[PBE0@PBE] tin silicide SnSi₃ in C2/m, (110) face, 3.9 Å film, hydrogen-capped: calculated electronic band gap = 4.37 eV
[AM05] tungsten aluminum nitride WAlN₂ in P3m1, (11-20) face, 4.5 Å film (remark: doubtful: it includes the strain energy of another functional's geometry): surface formation energy = 1.79 J/m^2
[GGA-PBEsol] HfTa2Ge4Si2 in P2: mean interatomic distance between tantalum and its 10 nearest neighbouring atoms = 2.770 angstrom, mean interatomic distance between hafnium and its 10 nearest neighbouring atoms = 2.784 angstrom
[PBE+D3(BJ)] hafnium tin platinum selenide HfSnPtSe₆ in P3m1, neutral hafnium-on-platinum antisite (Hf_Pt), 36-atom cell, from the pure elements: E_f = -1.89 eV
[PET-MAD-S 1.6 (machine-learned potential)] Bi₂Sb₂Se₃Te₃ in Cm, tin at the bismuth position (Sn_Bi) (next to 6 Se), 1 in 6 (remark: doubtful: it includes the strain energy of another functional's geometry): substitution energy = 0.15 eV
[GGA-PBEsol] Ga₄Te₂SeS, two-dimensional structure: ionization potential = 5.48 eV
[optB88-vdW] Mg₂H₂O₃ in P-3m1, two-dimensional structure, 2 layers: calculated smallest valence-to-conduction band gap at the same k-point = 3.429 eV
[PET-OMat-S (machine-learned potential)] InGaAlN3 in Cm, Si substituting for In (site 1 of 2), 1 in 6: substitution energy = -2.37 eV
[LDA] TiGeSi in F222, zinc at the germanium position (Zn_Ge), 1 in 12: density of states within about 0.4 eV of the Fermi energy = 0.424 states/eV per atom
[GGA-PBEsol] Ti₂SnN₃Br(110) surface in P4/mmm, 6.5 Å film: vacuum work function = 4.93 eV
[GGA-PBE] intermetallic TiW₂(110) surface in C2/m, 7.8 Å film: density of states within about 0.2 eV of the Fermi energy = 1.118 states/eV per atom
[r2SCAN+D3(BJ)] CaH₂O₂ in P-3m1, two-dimensional structure, 3 layers: calculated smallest valence-to-conduction band gap at the same k-point = 4.481 eV
[SevenNet-l3i5 (machine-learned potential)] AgSbTeSe in I-4m2: formation energy per atom = -0.06 eV per atom
[GGA-PBE] palladium iridium germanide PdIrGe in Pm: density of states within about 0.4 eV of the Fermi energy = 0.592 states/eV per atom
[vdW-DF-cx] Hf2TiSnS8 in Cm (remark: doubtful: it includes the strain energy of another functional's geometry): formation energy per atom = -1.38 eV per atom
[rSCAN] copper(II) telluride, phosphorus at the tellurium position (P_Te) in a sheet, 25% P (remark: doubtful): vacuum work function = 4.82 eV
[r²SCAN] C15 ZrMo₂ in Fd-3m, neutral missing molybdenum atom (v_Mo), 24-atom cell: average displacement of first-nearest-neighbor atoms away from the defect site = -0.101 angstrom, maximum displacement of a host atom from its unrelaxed position = 0.101 angstrom
[GGA-PBE] intermetallic WNb, thin (100)-oriented layer, about 10 Å thick: density of states within about 0.2 eV of the Fermi energy = 1.205 states/eV per atom
[HSE06@PBE] indium gallium aluminum oxide InGaAl₂O₆ in P-3m1, (10-10) face, 11.0 Å film: E_vac − E_CBM = 3.91 eV
[SevenNet-l3i5 (machine-learned potential)] intermetallic Sc₈CuAg₃Al₄ in Pm-3m: polycrystalline shear modulus in the Voigt-Reuss-Hill approximation = 20.61 GPa, Young's modulus (Voigt–Reuss–Hill average) = 56.78 GPa, maximum zone-centre phonon frequency ω_max of the modelled cell = 229.4 1/cm, excess enthalpy over a mechanical mixture of Fm-3m Sc₂CuAl and Fm-3m Sc₂AgAl = -0.070 meV per atom
[SevenNet-0 (machine-learned potential)] ScInGa2O6 in R3: Debye characteristic temperature from elastic data = 488.1 K
[GGA-PBEsol] scrutinyite (lead(IV) oxide), (100) face, 5.1 Å film: E_vac − E_CBM = 6.92 eV
[GGA-PBEsol] Heusler Co₂MnGa(110) surface, 6.0 Å film: calculated electronic band gap = 0.00 eV; vs experimental value: bulk Co2MnGa (L2_1 full Heusler, Fm-3m): band gap 0 eV (metallic, no gap)
[r²SCAN] barium silver arsenide BaAgAs in P6₃/mmc, silicon at the arsenic position (Si_As), 1 in 8 (remark: doubtful): total spin moment per cell = 0.462 Bohr magnetons, largest local spin magnetic moment μ_spin = 0.041 Bohr magnetons